DFT results

With DFT (PBEsol), we obtain for ordered MgTe0.25Se0.75 (Pm-3m, #221) (under biaxial strain of +2% in the (111) plane) an atomic volume of 22.3 Å³ per atom. Calculations on Ge2BiSbSe5 (Cm, #8) with GW (G0W0@HSE06) yield a calculated direct band gap of 0.562 eV. Calculations on Mg3N2 (R-3c) with DFT (PBEsol) (remark: without LO-TO splitting) yield an ω_max(Γ) of 549 1/cm. With PBEsol+DMFT, we obtain for HfMoNi2Ge4 (P4mm, #99) a maximum PM-phase persistent d-shell moment of 0.137 Bohr magnetons, a maximum equal-time d-shell moment of 1.755 Bohr magnetons and a QP mass enhancement of 1.272. Calculations on ordered Ge0.3Si0.7 (Imm2, #44) (uniaxial strain ∥ [010]: +0.5%) with DFT (r2SCAN) yield a softest optical mode frequency at q = 0 (negative if unstable) of 84.90 1/cm. Calculations on KAg2YCl6 (R-3, #148) with evGW@r²SCAN yield a calculated direct band gap of 6.519 eV. With DFT (PBEsol), we obtain for CoPdNi4 (Cmmm, #65) (under biaxial strain of +2.25% in the (001) plane) (remark: without LO-TO splitting) an ω_max(Γ) of 272 1/cm. In the lab, Fe2B (I4/mcm) shows a saturation moment per atom of 1.27 μB (extrapolated to 0 K). Calculations on tetragonal Fe2B (I4/mcm) with HISS yield a net magnetic moment μ of 1.73 μB/atom. Calculations on MgCd2SeSTe (Cm, #8) (under biaxial strain of +2% in the (001) plane) with DFT (r2SCAN) yield a softest optical mode frequency at q = 0 (negative if unstable) of 49.47 1/cm. Calculations on SrLa2AlC (P4/mmm, #123) with optB86b-vdW yield a density of states within about 0.2 eV of the Fermi energy of 1.145 states/eV per atom. Calculations on ZrTiSi (P-62m, #189) with rev-vdW-DF2 yield a density of states within about 0.2 eV of the Fermi energy of 0.709 states/eV per atom. With DFT (r2SCAN), we obtain for Mg2Cd2SeS3 (Imm2, #44) an atomic volume of 19.8 Å³ per atom. Calculations on ordered RuSi0.5Ge1.5 (P3m1, #156) with DFT (PBEsol) yield a density of states within about 0.2 eV of the Fermi energy of 0.515 states/eV per atom, a ħω_p (directional average) of 3.886 eV, an unscreened plasma energy in the basal plane of 4.242 eV, an ω_p ∥ c of 3.053 eV, a bulk resistivity × MFP, directional mean of 14.63 10⁻¹⁶ Ω m² and a basal-plane ρλ of 12.42 10⁻¹⁶ Ω m². With DFT (PBEsol), we obtain for Ca3AlGaAs4 (C2, #5) an atomic volume of 23.6 Å³ per atom. Calculations on Pb2TiHfO6 (P4mm, #99) with PBEsol+U (remark: doubtful) yield an electron effective mass m* of 0.88 m0. With DFT (r2SCAN), we obtain for TaTiW3 (I4mm, #107) a room-temperature resistivity of 12.7 uOhm cm. With DFT (PBEsol), we obtain for SrNiZnAl2 (I4mm, #107) a formation enthalpy of -0.32 eV atom⁻¹. Calculations on ordered Mg0.75Zn0.25O (P-43m, #215) with DFT (r2SCAN) yield an average κ_L at 300 K of 42.25 W/(m K) and a directionally averaged lattice thermal conductivity at 300 K without isotope scattering of 45.95 W/(m K). Calculations on ScIrSi3 (I4mm, #107) (with the lattice vectors of YIrSi3) with optB86b-vdW+U yield a density of states within about 0.2 eV of the Fermi energy of 0.319 states/eV per atom. Calculations on In4Al3P6Sb (Cm, #8) (under +4.5% shear between [001] and [010]) with DD-RSH-CAM yield a calculated direct band gap of 1.715 eV. Calculations on NaLi3B2F10 (C2/m, #12) (under biaxial strain of +1% in the (001) plane) with WC yield an atomic volume of 11.1 Å³ per atom. Calculations on ZnInGaTe3S (P1) with MACE-MPA-0 (machine-learned potential) yield an atomic volume of 30.9 Å³ per atom. Calculations on LuScTe2BrCl (Pmm2, #25) with rVV10 (remark: without LO-TO splitting) yield an ω_max(Γ) of 259 1/cm. Calculations on Zr2MoAg (P4/mmm) with MACE-MPA-0 (machine-learned potential) yield a formation enthalpy of -0.09 eV atom⁻¹. With hybrid DFT (HSE06), we obtain for InAl3PSb3 (R3m, #160) a softest optical mode frequency at q = 0 (negative if unstable) of 43.24 1/cm. Calculations on Cu3AsSe4 (P-43m, #215) with r²SCAN+D4 yield a density of states within about 0.2 eV of the Fermi energy of 0.372 states/eV per atom. Calculations on MoCu6Zn (P4/mmm, #123) with DFT (r2SCAN) yield a softest optical mode frequency at q = 0 (negative if unstable) of 125.6 1/cm. With DFT (r2SCAN), we obtain for Cu2GaBTe4 (I-4, #82) (uniaxial strain ∥ [100]: +0.5%) a softest optical mode frequency at q = 0 (negative if unstable) of 62.96 1/cm. Calculations on Y3O (P6322, #182) (with the lattice vectors of Sc3O) with DFT (PBEsol) yield a density of states within about 0.2 eV of the Fermi energy of 0.973 states/eV per atom. In the lab, unstrained KH (cubic, Fm-3m) shows a refractive index of 1.453 (at 589 nm). With DFT (r2SCAN), we obtain for CsCl-type KH (Pm-3m) (-2.4% biaxial strain in the (001) plane) a softest optical mode frequency at q = 0 (negative if unstable) of 476.3 1/cm, an ε_∞ (isotropic average) of 2.939, a long-wavelength index of refraction (isotropic average) of 1.714 and a birefringence Δn (n_e − n_o) of 0.008. When BS (rhombohedral layered r-BS, R-3m) is measured, the highest zone-centre phonon is 1041 cm⁻¹ (powder, Raman scattering). Calculations on boron monosulfide (Fmm2, #42) with vdW-DF3-opt2 (remark: without LO-TO splitting) yield an ω_max(Γ) of 999 1/cm. With DFT (PBEsol), we obtain for FeNiCo2Ge8 (Immm) (remark: doubtful: the cell and its end members may not have kept one structure) a mixing enthalpy with respect to Cmmm FeCoGe4 and Cmmm NiCoGe4 of 5.988 meV atom⁻¹.